First-principles data

r2SCAN meta-GGA predicts that Cd substituting for Hg in Rb2HgO2 (I4/mmm) (1 in 9) has a lattice constant a of 4.131 Å, a lattice constant c of 14.27 Å and a change in volume per atom of -0.006 %.
DFT (PBEsol) gives a neutral Sn-on-Pd antisite in Sc3Pd2NiSn3 (P-62m) (27-atom cell, from the pure elements) a formation energy of 2.09 eV.
DFT-LDA gives Mg3Au2In3Ge (Cm, No. 8) (remark: doubtful: it includes the strain energy of another functional's geometry) an energy of mixing from Mg3Au2Ge4 and Mg3Au2In4 in the C2/m structure of 11.62 meV/atom.
DFT-LDA gives a neutral Ta interstitial in TaPt2SSe5 (P3m1) (36-atom cell) a density of states within about 0.4 eV of the Fermi level of 0.393 states/eV per atom.
MACE-MPA-0 (machine-learned potential) predicts that BaSr3O4 (Amm2, No. 38) has a formation energy of -2.69 eV per atom.
rVV10 gives Sn3Se4 (R-3m) a lowest optical phonon at the zone centre (negative if imaginary) of 17.51 cm⁻¹.
DFT (PBEsol) gives MgCdS2 (P-4m2) a shear modulus (Hill average) of 17.80 GPa, a Young's modulus (Hill average) of 48.59 GPa, an energy of mixing from CdS and MgS in the F-43m structure of -0.248 meV/atom, a Poisson's ratio (Hill average) of 0.365, a longitudinal speed of sound in a polycrystal of 4.865 km/s and a transverse speed of sound in a polycrystal of 2.245 km/s.
HSE06 hybrid DFT predicts that the point defect Pb_Mg in geikielite (MgTiO3) (R-3, No. 148) (substituted fraction x = 1/8) has a lattice constant a of 5.107 Å, a lattice constant c of 14.08 Å, a mean distance from the doped site to its 6 nearest neighbours of 2.396 Å and a change in volume per atom of 4.142 %.
HSE06 hybrid DFT gives Au substituting for Si in 2H-SiC (P63mc) (2.78% Au) (remark: doubtful: the moment doesn't fit the electron count, so bands are partly filled on this k-mesh) a calculated widest gap near the Fermi level of 1.637 eV, a calculated gap between filled and empty levels of 0.000 eV, a net spin moment of the cell of 1.5 μB and a largest spin moment on one atom of 0.314 μB. When undoped SiC (2H, P63mc) is measured, the band gap is 3.2 eV.
DFT (PBEsol) gives the point defect V_Al^0 in PdNi3Ga3Al (R3, No. 146) (32-atom host supercell, chemical potentials taken from the elemental phases) a formation energy of 3.00 eV.
MACE-MPA-0 (machine-learned potential) predicts that C40 NbSi2 has a volume of 14.7 Å³ per atom. Measurements on it find a volume of 14.60 Å³/atom (diffraction).
DFT (PBEsol) gives TaVCuPtPd12 (Immm) a longitudinal speed of sound in a polycrystal of 5.020 km/s, a transverse speed of sound in a polycrystal of 2.482 km/s and an elastic Debye temperature of 341.0 K.
DFT (PBEsol) predicts that the point defect Co_Mn in Mn2Ni5Si (Pbam, No. 55) (substituted fraction x = 1/8) has a substitution energy of 0.56 eV.
PBE0 gives the point defect V_O^0 (site 2 of 8) in Mg3In2SnO8 (Cm, No. 8) (28-atom simulation cell) a calculated gap between filled and empty levels of 1.805 eV.
r2SCAN meta-GGA predicts that the Ca2SnO4(1 0 0) surface (Pbam, No. 55) (11.5 Å thick film) has an electron affinity of 3.56 eV.
DFT (PBEsol) gives VCr2Pd (Ama2, No. 40) (remark: doubtful) a net magnetic moment of 0.07 μB per atom.
r2SCAN meta-GGA predicts that the (110) surface of Sn2Zr3Se8 (C2/m) (20.0 Å film) has an ionization potential of 5.41 eV.
DD-r2SCANH gives F substituting for O (3-fold site) in Mg2WO5 (Cmcm) (1 in 30) (remark: doubtful) a calculated widest gap near the Fermi level of 2.656 eV.
DFT (PBEsol) predicts that Hf2CoSi2 (C2/m) has a lowest optical phonon at the zone centre (negative if imaginary) of 91.04 cm⁻¹.
r2SCAN meta-GGA predicts that the point defect P_Se (next to 3 Cd and 3 Pb) in Pb4CdSe2Te3 (Cm, No. 8) (substituted fraction x = 1/6) has a substitution energy of 1.97 eV.
HSE06 hybrid DFT predicts that the CaYSeS(11-20) surface (R3m, No. 160) (9.9 Å thick film) (remark: doubtful: it includes the strain energy of another functional's geometry) has a surface energy of 0.95 J/m².
r2SCAN meta-GGA gives the point defect Br_S in lautite (CuAsS) (substituted fraction x = 1/8) a substitution energy of 0.81 eV.
r2SCAN-L gives the point defect V_Au^0 (site 1 of 4) in CaAu4Al8Si (P4mm, No. 99) (28-atom host supercell, chemical potentials taken from the elemental phases) (remark: doubtful: it includes the strain energy of another functional's geometry) a formation energy of 2.42 eV.
r2SCAN meta-GGA predicts that Ba6PdAg5 (Cmmm, No. 65) has a calculated band gap of 0.00 eV.